First-principles data

[DFT (PBEsol)] GeS2 in P3121, -0.75% isotropic strain within the (0001) plane (remark: without LO-TO splitting): top zone-centre optical mode = 396 cm⁻¹
[PET-OMat-S (machine-learned potential)] Ni2CaSi in Pmmn: average volume per atom = 16.9 A^3/atom [experimental value: Ni2CaSi (P63/mmc): volume = 17.16 Å³/atom (diffraction)]